First-principles data

Q: What does PBE give for the (11-20) MgO2 surface (R-3m) (7.9 Å film)?
A: The ionisation energy is 4.49 eV.

Task: estimate the r2SCAN result for the (110) surface of Rb2ClI (P4/mmm) (11.7 Å film).
Answer: ionisation energy 5.45 eV

Task: estimate the r2SCAN result for the (010) surface of CuGaSSe (Cc) (7.8 Å film).
Answer: ionisation energy 5.40 eV

In experiments on SiO2 (amorphous), the ionisation energy is 9.4 eV.
Q: What does PBEsol give for the (010) SiO2 surface (Pna21) (10.6 Å film)?
A: The ionisation energy is 8.02 eV.

Task: estimate the revTPSS result for the (11-20) ordered Hg0.8Zn0.2Se surface (R3m) (4.4 Å film).
Answer: ionisation energy 5.55 eV

Q: What does HSE06@PBE give for the (11-20) surface of GaAlAs2 (P3m1) (10.1 Å film)?
A: The ionisation energy is 5.63 eV.

Task: estimate the HSE06@PBE result for the (110) chalcopyrite MgSnP2 surface (6.3 Å film).
Answer: ionisation energy 5.82 eV

Task: estimate the PBEsol result for the (010) surface of ScAlN2 (Pna21) (13.7 Å film).
Answer: ionisation energy 4.42 eV

Q: What does PBE+D3(BJ) give for the (110) BaSrBiCl surface (P4/mmm) (9.9 Å film)?
A: The ionisation energy is 3.13 eV.

Task: estimate the HSE06 result for the (100) KLaTiO4 surface (P4/nmm) (3.8 Å film).
Answer: ionisation energy 6.21 eV

As measured, the (110) surface of ZnTe (F-43m) has an ionisation energy of 5.76 eV ((110) face).
Q: What does PBE+D3(BJ) give for the (110) ZnTe surface (F-43m) (8.7 Å film)?
A: The ionisation energy is 5.24 eV.

Q: What does PBE give for the (010) ordered Zr0.5Ti0.5S2 surface (P21/m) (3.7 Å film)?
A: The ionisation energy is 6.34 eV.

Q: What does PBE give for the (010) beta-NaFeO2-type LiInSe2 surface (8.6 Å film)?
A: The ionisation energy is 6.02 eV.

Q: What does PBEsol give for the (100) ordered PbS0.5Se0.5 surface (Pmn21) (8.6 Å film)?
A: The ionisation energy is 4.55 eV.

Task: estimate the PBE+D3 result for the (11-20) Ga2AlP3 surface (P3m1) (7.7 Å film).
Answer: ionisation energy 5.44 eV

Task: estimate the HSE06@PBE result for the (010) ordered Sn0.5Si0.5O2 surface (Cmmm) (16.1 Å film).
Answer: ionisation energy 8.45 eV

Q: What does HSE06@PBE give for the (11-20) ordered Mg0.5Cd0.5S surface (P3m1) (6.0 Å film)?
A: The ionisation energy is 6.85 eV.

Task: estimate the PW91 result for the (110) Ba2AgSb surface (Fm-3m) (11.6 Å film).
Answer: ionisation energy 2.83 eV

Q: What does rVV10 give for an ultrathin sheet of GePtS2Se2 (P2/m) (2 layers)?
A: The ionisation energy is 5.83 eV.

Measurements on Cs2SnI6 (Fm-3m) find an ionisation energy of 5.92 eV (approximate value, X-ray photoelectron spectroscopy).
Task: estimate the PBE result for the (111) surface of Cs2SnI6 (Fm-3m) (13.9 Å film).
Answer: ionisation energy 5.72 eV

In experiments on AlN (P63mc), the ionisation energy is 9.5 eV (air-exposed epitaxial film, unchanged after sputter and anneal, synchrotron ARUPS).
Task: estimate the BLYP result for the (110) surface of AlN (F-43m) (9.3 Å film).
Answer: ionisation energy 5.29 eV

Q: What does LDA give for the (11-20) ordered In0.5Ga0.5As0.5Sb0.5 surface (R3m) (6.6 Å film)?
A: The ionisation energy is 4.90 eV.

Measurements on PbTe (Fm-3m) find an ionisation energy of 5 eV (sum of gap and electron affinity).
Q: What does r2SCAN give for the (001) rock-salt PbTe surface (Fm-3m) (13.1 Å film)?
A: The ionisation energy is 4.81 eV.

In the lab, AlAs (F-43m) shows an ionisation energy of 6 eV.
Q: What does PBEsol give for the (110) zinc-blende AlAs surface (14.2 Å film)?
A: The ionisation energy is 5.35 eV.